1. GaSnSbO6 [P42nm]: DFT (r2SCAN) volume 11.2 Å^3/atom
2. AgVMoTeO8 [P-1]: DFT (r2SCAN) net magnetization 0.00 μ_B/atom
3. Cu2Se [P43212], interstitial H: r2SCAN, against HSE06's band edges deepest defect energy level (above the VBM or below the CBM, whichever is closer) 0.32 eV
4. Sr3Lu(BO3)3 [P63mc]: hybrid DFT (HSE06) formation energy per atom -3.01 eV atom⁻¹
5. Cs5RbPtTe2 [Pm], (100) surface: r2SCAN+rVV10 specific surface energy 0.28 J/m2
6. tetragonal indium monotelluride [I4/mcm]: DFT (r2SCAN) formation energy per atom -0.39 eV atom⁻¹ [expt.: formation enthalpy -71.2 kJ/mol, or -0.369 eV/atom (298.15 K, direct synthesis in a calorimetric bomb)]
7. VMo2Si6 (001) [Immm]: DFT (r2SCAN) specific surface energy 2.40 J/m2
8. ZnAlPSe [Pmn21], Cu replacing Zn (CuZn): r2SCAN, against HSE06's band edges ionisation energy E_A of the copper acceptor measured from the valence-band edge 0.90 eV, deepest defect energy level (above the VBM or below the CBM, whichever is closer) 0.90 eV